DFT results

1. gamma-TiAl [P4/mmm], +2.4% shear strain between [001] and [110]: PBEsol density of states within about 0.2 eV of the Fermi level 0.925 states/eV per atom, mean Fermi velocity 3.616 10⁵ m/s, energy relative to the unstrained cell 3.426 meV/atom, shear stress 2.894 GPa
2. tetragonal InAuCu2Sn8 [I4/mmm, tetragonal]: r2SCAN calculated band gap 0.00 eV
3. monoclinic Pb2CdS2Se [Cm, monoclinic], (001) in-plane biaxial strain of +3%, no out-of-plane cell relaxation: PBEsol (remark: doubtful) mean electronic relative permittivity 12.59, long-wavelength refractive index (mean over directions) 3.548
4. tetragonal BeHg2Zn2Se5 [I-4m2, tetragonal], under uniaxial strain of +2.4% in the [100] direction: PBEsol calculated band gap 0.34 eV
5. orthorhombic TiCrSi4C6 [Pmm2, orthorhombic]: TPSS (remark: doubtful: it includes the strain energy of another functional's geometry) formation energy -0.13 eV/atom
6. MgTlBiCl6 [P312]: PBEsol hole mass (harmonic mean over directions) 1.945 m_e, shear modulus (Hill average) 6.63 GPa, Young's modulus (Hill average) 17.76 GPa, elastic constant C11 36.99 GPa, elastic constant C12 22.24 GPa
7. orthorhombic ZnGeAs2 [Pna21, orthorhombic]: rev-vdW-DF2 (remark: doubtful: the gap is so narrow that the bands may be crossed or inverted) calculated band gap 0.13 eV [expt.: ZnGeAs2 (I-42d): band gap = 1.15 eV]
8. tetragonal FeNi5 [P4/mmm, tetragonal]: r²SCAN-L volume 10.8 Å³/atom
9. orthorhombic Cs2GeP2 [Ibam, orthorhombic]: HSE06 calculated smallest direct gap 2.399 eV
10. trigonal ordered W0.5Mo0.5Se1.5Te0.5 [P3m1, trigonal]: r²SCAN+D3(BJ) calculated smallest direct gap 0.755 eV
11. cubic LiHfIrSi [F-43m, cubic]: PBEsol volume 14.4 Å³/atom
12. rhombohedral KN3 [R-3m, rhombohedral]: GW (G0W0 from PBE) calculated band gap 6.86 eV
13. K2PtAs2 [Cmcm]: MACE-MPA-0+D3(BJ) (machine-learned potential) (remark: doubtful: it relaxed to a cell whose proportions differ from the given one's by over 8%) volume 26.8 Å³/atom
14. Ti4GaSn [P-6m2]: mBEEF density of states within about 0.2 eV of the Fermi level 0.953 states/eV per atom
15. rhombohedral Sc2GeS4 [R-3m, rhombohedral], fixed Sc2GeSe4 cell: r²SCAN+D3(BJ) calculated band gap 0.00 eV
16. monoclinic ordered In0.75Ga0.25P0.75Sb0.25 [Cm, monoclinic]: r²SCAN+D3(BJ)-ATM+SOC volume 26.1 Å³/atom
17. cubic KNaCaSn [F-43m, cubic]: MS2 calculated band gap 0.87 eV
18. orthorhombic ordered Ti3Te1.5Se0.5 [Amm2, orthorhombic]: rVV10 volume 21.8 Å³/atom
19. cubic LiTiPtIn [F-43m, cubic]: PET-OMat-S (machine-learned potential) bulk modulus 121 GPa
20. tetragonal RbCl2F [P4/mmm, tetragonal]: PET-MAD-S 1.6 (machine-learned potential) volume 26.9 Å³/atom
21. rhombohedral BaMgCu2 [R-3m, rhombohedral], fixed BaMgAu2 cell: r2SCAN (remark: without LO-TO splitting) highest zone-center phonon 234 cm-1
22. tetragonal AlCo2Ni [P4/mmm, tetragonal]: PBEsol density of states within about 0.2 eV of the Fermi level 1.220 states/eV per atom, mean Fermi velocity 1.838 10⁵ m/s, spin polarisation near the Fermi level -73.18 %, largest spin moment on one atom 1.333 μB
23. BiAuF6 [Fm-3m]: SOGGA volume 20.0 Å³/atom
24. L12 TiPt3 [Pm-3m]: PBEsol+DMFT largest lasting moment of a d shell in the paramagnet 0.122 μB, largest instantaneous moment of a d shell 1.552 μB, mass enhancement of the quasiparticles 1.077